First-principles data

* BaSeO3 (P21/m), (010) surface, 11.3 Å film: DFT-PBE electron affinity 2.6 eV
* rhombohedral AlGaO<sub>3</sub> (R-3), (11-20)-oriented surface, film thickness 9.8 Å: DFT (LDA) (remark: doubtful: it includes the strain energy of another functional's geometry) surface energy 2.1 J/m²
* orthorhombic HfScV<sub>2</sub>W<sub>2</sub> (Imm2): SCAN (remark: doubtful: it includes the strain energy of another functional's geometry) formation energy 0.0 eV per atom
* trigonal H<sub>2</sub>NiO<sub>2</sub> (P-3m1): DFT-HSE06 calculated band gap 4.8 eV; vs measured: band gap = 3.5 eV (powder, UV-Vis diffuse reflectance edge)
* monoclinic Hf<sub>2</sub>S<sub>4</sub>Se<sub>2</sub>Zr (C2/m), neutral Hf interstitial, 27-atom supercell, referenced to the pure elements: PBE+D3(BJ) formation energy -1.6 eV
* SnSi2 (Imma), (110) surface, 5.8 Å film, hydrogen-capped: rev-vdW-DF2 ionization energy 5.2 eV
* rutile GeO2 (P42/mnm), (100) surface, 4.5 Å film: DFT-PBE ionization energy 8.6 eV
* tetragonal ordered AlP<sub>0.6</sub>Sb<sub>0.4</sub> (I-4m2), (100)-oriented surface, film thickness 4.1 Å: DFT-PBEsol mean distance to the nearest neighbour 2.370 Å, distance between the film's outermost nuclei 4.004 Å, shortest distance between two atoms 2.284 Å
* InCl (Cmcm), (100) surface, 4.3 Å film: PET-MAD-S 1.6 (machine-learned potential) surface energy 0.1 J/m²
* rhombohedral AgCrS<sub>2</sub> (R3m), (11-20)-oriented surface, film thickness 7.1 Å: DFT (LDA) largest spin moment on one atom 3.250 μB
* beta-Ga2O3 (C2/m), (001) surface, 5.6 Å film: r2SCAN+D3(BJ) electron affinity 5.0 eV; vs measured: Ga2O3 (C2/m): electron affinity = 4 eV
* monoclinic As<sub>2</sub>Ta (C2/m), (100)-oriented surface, film thickness 12.2 Å: DFT-r2SCAN work function 4.9 eV
* orthorhombic Cd<sub>2</sub>MgS<sub>3</sub> (Imm2): HSE06@PBE calculated band gap 2.7 eV
* In2O3 (C2/c), (001) surface, 10.6 Å film: DFT-r2SCAN electron affinity 4.7 eV; vs measured: In2O3 (Ia-3): electron affinity = 4.5 eV
* cubic ordered Zn<sub>0.5</sub>Cd<sub>0.5</sub>In<sub>2</sub>O<sub>4</sub> (F-43m), neutral In-site vacancy, calculated in a cell of 28 atoms: DFT-PBEsol net spin moment of the cell 3 μB, largest spin moment on one atom 0.408 μB
* ReCoSi2 (P21): DFT (LDA) (remark: doubtful: it includes the strain energy of another functional's geometry) formation energy -0.5 eV per atom
* cubic CsI<sub>6</sub>RbSn (F-43m): DFT-PBEsol highest zone-centre vibration of the computed cell 160.0 cm⁻¹
* orthorhombic GeO<sub>4</sub>Pb (Cmmm), (010)-oriented surface, film thickness 13.7 Å: revPBE+D3(BJ) (remark: doubtful: it includes the strain energy of another functional's geometry) surface energy 1.0 J/m²
* monoclinic ordered Cd<sub>0.25</sub>Mg<sub>0.5</sub>Zn<sub>0.25</sub>S<sub>0.75</sub>Se<sub>0.25</sub> (Cm): PET-OMAD-S (machine-learned potential) volume 23 Å³ per atom
* hexagonal AgLi<sub>3</sub> (P6<sub>3</sub>/mmc): RPBE density of states within about 0.2 eV of the Fermi level 0.361 states/eV per atom
* tetragonal Ba<sub>3</sub>HfO<sub>5</sub> (I4/mcm): DFT-PBE density 6.384 g/cm³, mean distance to the nearest neighbour 2.316 Å, lattice constant a 7.472 Å, lattice constant c 12.49 Å, mean distance from Hf to its 4 nearest neighbours 1.950 Å
* orthorhombic ordered Si<sub>0.5</sub>Sn<sub>0.5</sub> (Imm2), (100)-oriented surface, hydrogen-terminated film, 8.4 Å thick: DFT-r2SCAN calculated band gap 1.3 eV
* tetragonal Al<sub>2</sub>As<sub>3</sub>Ga (I-4m2), (100)-oriented surface, film thickness 4.0 Å: DFT-PBE calculated band gap 1.8 eV
* cubic IrSi (P2<sub>1</sub>3), (001)-oriented surface, film thickness 9.5 Å: DFT-r2SCAN surface energy 1.4 J/m²